DFT results

1. orthorhombic Mn1 Mo1 O4 in #65: DFT-PBEsol average volume per atom 10.0 Å³ per atom [experimental value: Mn1 Mo1 O4 (C2/m): volume 14.23 Å³/atom (diffraction)]
2. Hf2ZrNbO8 in Pmm2, +1.5% biaxial strain in the (001) plane: DFT-PBE average volume per atom 11.4 Å³ per atom
3. tetragonal Ge1 O4 Si1 in #113, under biaxial strain of -1% in the (001) plane: rigid-ion Morse (force field) average volume per atom 8.8 Å³ per atom
4. tetragonal Si1 Sn3 in #115, under biaxial strain of -3% in the (100) plane: PET-OMAD-S (machine-learned potential) average volume per atom 29.6 Å³ per atom